{"formula": "Mn2BaPAs", "sg": "I4mm", "xc": "HSE06 hybrid DFT", "largest spin moment on one atom [μB]": 3.853}
{"formula": "CuCo2Ti3", "sg": "P-3m1", "case": "(10-10) face, 10.9 Å thick film", "xc": "EAM (force field)", "surface energy [J/m²]": 1.91}
{"formula": "Zn2MoHf2", "sg": "Cmmm", "xc": "r²SCAN+SOC", "density of states within about 0.4 eV of the Fermi level [states/eV per atom]": 0.693}
{"formula": "Ta3Mo3Al2C4", "sg": "P-3m1", "xc": "r²SCAN+SOC", "density of states within about 0.4 eV of the Fermi level [states/eV per atom]": 0.457}
{"formula": "AgSrO2", "sg": "C2/m", "case": "(110) face, 8.6 Å thick film", "xc": "TASK", "calculated band gap [eV]": 0.00}
{"formula": "hafnium silicate (HfSiO4)", "sg": "I4_1/amd", "case": "point defect K_Hf, 1/8 substitution", "xc": "r2SCAN meta-GGA", "remark": "doubtful: it includes the strain energy of another functional's geometry", "substitution energy [eV]": 15.76}
{"formula": "CoRh", "sg": "I4_1/amd", "case": "(001) face, 12.9 Å thick film", "xc": "HSE06 hybrid DFT", "density of states within about 0.2 eV of the Fermi level [states/eV per atom]": 0.477, "spin polarisation near the Fermi level [%]": -57.20, "largest spin moment on one atom [μB]": 2.281}
{"formula": "Ga4Pt2Ca3", "sg": "C2/m", "case": "point defect Co_Pt, 1/6 substitution", "xc": "HSE06 hybrid DFT", "substitution energy [eV]": 3.08}
{"formula": "Rh3GeBi2", "sg": "Cmc2_1", "xc": "HSE06 hybrid DFT", "density of states within about 0.4 eV of the Fermi level [states/eV per atom]": 0.415}
{"formula": "Mo5Al2", "sg": "R-3m", "xc": "HSE06 hybrid DFT", "formation energy [eV per atom]": -0.07}
{"formula": "Ga3Mg6Ba2", "sg": "P31m", "case": "neutral point defect Mg_Ba, 33 atoms/cell", "xc": "DFT-LDA", "remark": "doubtful: the cell's symmetry or starting geometry may have kept it from a lower structure", "density of states within about 0.4 eV of the Fermi level [states/eV per atom]": 0.614}
{"formula": "Ti2Pd2Sn", "sg": "R-3m", "case": "(0001) surface, 14.2 Å film", "xc": "r2SCAN meta-GGA", "surface energy [J/m²]": 1.81}
{"formula": "Sn2GeSi9", "sg": "Pmm2", "case": "neutral point defect Si_Ge, 48-atom supercell, referenced to the pure elements", "xc": "HSE06 hybrid DFT", "remark": "doubtful: it includes the strain energy of another functional's geometry", "formation energy [eV]": -0.01}
{"formula": "CoTi3S6", "sg": "R-3", "case": "neutral point defect V_Ti (site 1 of 2), 30-atom supercell, referenced to the pure elements", "xc": "r2SCAN meta-GGA", "remark": "doubtful: the cells may be in different spin or electronic states, so their differences needn't come from the stated change", "formation energy [eV]": 4.37}
{"formula": "ordered Ta0.5Nb2.5W2Mo2", "sg": "Amm2", "xc": "DFT (PBEsol)", "longitudinal speed of sound in a polycrystal [km/s]": 5.453, "transverse speed of sound in a polycrystal [km/s]": 2.794, "elastic Debye temperature [K]": 367.7}
{"formula": "CuIr3Sr2Ge4", "sg": "C222", "case": "point defect Si_Ge (site 1 of 3), 1/12 substitution", "xc": "AM05", "density of states within about 0.4 eV of the Fermi level [states/eV per atom]": 0.574}
{"formula": "ordered Hf0.5Ti0.5Nb0.5Ta0.5C2", "sg": "P-1", "xc": "MACE-MPA-0 (machine-learned potential)", "volume [Å³ per atom]": 11.3}
{"formula": "BeZnMg6S8", "sg": "Amm2", "xc": "SG4", "formation energy [eV per atom]": -1.18}
{"formula": "NbTa4VC6", "sg": "P3m1", "case": "point defect Mn_V, 1/4 substitution", "xc": "r2SCAN meta-GGA", "density of states within about 0.4 eV of the Fermi level [states/eV per atom]": 0.346, "spin polarisation near the Fermi level [%]": 7.53, "net spin moment of the cell [μB]": 5.024, "largest spin moment on one atom [μB]": 2.900}
{"formula": "HgGeSe", "sg": "Pmn2_1", "case": "(100) face, 9.7 Å thick film", "xc": "HISS", "calculated smallest direct gap [eV]": 1.189}
{"formula": "Rh8ZrSb2", "sg": "Immm", "case": "neutral point defect H_i, 33 atoms/cell", "xc": "r²SCAN+SOC", "density of states within about 0.4 eV of the Fermi level [states/eV per atom]": 0.722}
{"formula": "MgCuSb", "sg": "Cmc21", "case": "Sn substituting for Sb, 1 in 8", "xc": "HSE06 hybrid DFT", "density of states within about 0.4 eV of the Fermi level [states/eV per atom]": 0.113}
{"formula": "Cu2Pt7Ba3", "sg": "R-3m", "case": "neutral point defect V_Cu, 36-atom supercell, referenced to the pure elements", "xc": "r²SCAN+SOC", "remark": "doubtful: it includes the strain energy of another functional's geometry", "formation energy [eV]": 0.80}
{"formula": "GeP", "sg": "R3m", "case": "sheet, 2 layers", "xc": "DFT (PBEsol)", "calculated band gap [eV]": 0.60, "experimental value": "bulk GeP (C2/m): band gap = 0.9 eV"}